Simulation summary

Task: estimate the PET-MAD-S 1.6+D3(BJ) (machine-learned potential) result for In2SeS [Cm].
Answer: cell volume per atom 27.7 Å³ per atom

Q: What does MACE-MPA-0 (machine-learned potential) give for rhombohedral TiAl$_3$O$_6$ [R3, No. 146]?
A: The cell volume per atom is 9.2 Å³ per atom.

Task: estimate the DFT (r2SCAN) result for triclinic TaNbW$_2$Si$_8$ [P$\bar{1}$, No. 2].
Answer: cell volume per atom 14.0 Å³ per atom

Q: What does rev-vdW-DF2 give for monoclinic Sb$_3$Al$_2$GaP$_2$As$_4$ [Cm, No. 8]?
A: The cell volume per atom is 24.3 Å³ per atom.

Task: estimate the DFT-PBEsol result for tetragonal ZrHfCN [I$\bar{4}$m2, No. 119].
Answer: cell volume per atom 12.0 Å³ per atom

Task: estimate the WC result for TiGeO4 [Cmmm].
Answer: cell volume per atom 10.1 Å³ per atom

Q: What does PET-OMat-S (machine-learned potential) give for cubic BST 50/50 [Fm$\bar{3}$m, No. 225]?
A: The cell volume per atom is 12.7 Å³ per atom.

Task: estimate the PET-OMat-S (machine-learned potential) result for monoclinic Mn$_2$IrPt [C2/m, No. 12] (remark: not the ground state).
Answer: cell volume per atom 12.7 Å³ per atom

Task: estimate the DFT-PBE result for orthorhombic BaSrF$_2$Cl$_2$ [Imma, No. 74].
Answer: cell volume per atom 22.3 Å³ per atom

Task: estimate the DFT-PBEsol result for orthorhombic Sc$_3$CoC$_4$ [Immm, No. 71].
Answer: cell volume per atom 10.8 Å³ per atom
As measured, it has a volume of 11.11 Å³/atom (293 K, diffraction).

Task: estimate the DFT-PBE result for InLiO [P4/mmm].
Answer: cell volume per atom 14.0 Å³ per atom

Task: estimate the MACE-MPA-0+D3(BJ) (machine-learned potential) result for In2Ga2MgCdO8 [Pm].
Answer: cell volume per atom 12.5 Å³ per atom

Task: estimate the MACE-MPA-0 (machine-learned potential) result for InAlO3 [R3m].
Answer: cell volume per atom 11.2 Å³ per atom

Q: What does MACE-MPA-0 (machine-learned potential) give for monoclinic In$_2$GaAlAs$_4$ [Pm, No. 6]?
A: The cell volume per atom is 26.6 Å³ per atom.

Q: What does WC give for Mg8Si3Ge [Pm-3m]?
A: The cell volume per atom is 21.5 Å³ per atom.

Task: estimate the DFT-PBE result for Al6Sb5P [Cm].
Answer: cell volume per atom 28.4 Å³ per atom

Q: What does rigid-ion Morse (force field) give for tetragonal Mg$_5$ZnO$_6$ [P$\bar{4}$m2, No. 115]?
A: The cell volume per atom is 14.9 Å³ per atom.

Task: estimate the Stillinger-Weber (force field) result for orthorhombic Cd$_2$ZnSeTe$_2$ [Imm2, No. 44].
Answer: cell volume per atom 29.9 Å³ per atom

Task: estimate the DFT-PBE result for FeB-type HfSi [Pnma].
Answer: cell volume per atom 17.2 Å³ per atom
Experimentally, HfSi (Pnma) has a volume of 16.97 Å³/atom (diffraction).

Q: What does MACE-MPA-0 (machine-learned potential) give for orthorhombic TiNbGe$_4$ [F222, No. 22]?
A: The cell volume per atom is 16.2 Å³ per atom.

Q: What does PET-MAD-S 1.6 (machine-learned potential) give for hexagonal TiCu [P$\bar{6}$m2, No. 187]?
A: The cell volume per atom is 14.0 Å³ per atom.
Experiment gives TiCu (P4/mmm) a volume of 14.08 Å³/atom (diffraction).

Task: estimate the EAM (force field) result for FePt2Ni [R3m].
Answer: cell volume per atom 13.0 Å³ per atom

Task: estimate the PET-OMAD-S (machine-learned potential) result for NaH [Fm-3m].
Answer: cell volume per atom 13.8 Å³ per atom
In experiments on it, the volume is 14.53 Å³/atom (diffraction).

Q: What does SevenNet-0 (machine-learned potential) give for beta-quartz GeO2 [P6222]?
A: The cell volume per atom is 16.8 Å³ per atom.
When GeO2 (P42/mnm) is measured, the volume is 9.20 Å³/atom (diffraction).

Q: What does DFT-PBEsol give for 3C-carborundum?
A: The cell volume per atom is 10.5 Å³ per atom.
Experimentally, it has a volume of 10.35 Å³/atom (diffraction).

Task: estimate the DFT-PBE result for rhombohedral Ga$_5$PAs$_4$ [R3m, No. 160].
Answer: cell volume per atom 23.1 Å³ per atom

Task: estimate the PET-MAD-S 1.6+D3(BJ) (machine-learned potential) result for antimonselite (antimony(III) selenide).
Answer: cell volume per atom 27.9 Å³ per atom
Experimentally, it has a volume of 27.09 Å³/atom (diffraction).

Q: What does SevenNet-0 (machine-learned potential) give for tetragonal perovskite monostrontium ruthenate [I4/mcm, No. 140]?
A: The cell volume per atom is 12.5 Å³ per atom.
When SrRuO3 (Pnma) is measured, the volume is 12.08 Å³/atom (diffraction).

Task: estimate the SevenNet-l3i5 (machine-learned potential) result for cubic RhAl$_3$ [Pm$\bar{3}$m, No. 221].
Answer: cell volume per atom 14.5 Å³ per atom

Task: estimate the DFT-PBE result for rock-salt SnAs [Fm-3m].
Answer: cell volume per atom 24.5 Å³ per atom

Q: What does PET-OMat-S (machine-learned potential) give for B2 cobalt monoaluminide?
A: The cell volume per atom is 11.6 Å³ per atom.

Task: estimate the LAK result for ZrTiSi2O8 [P3].
Answer: cell volume per atom 19.4 Å³ per atom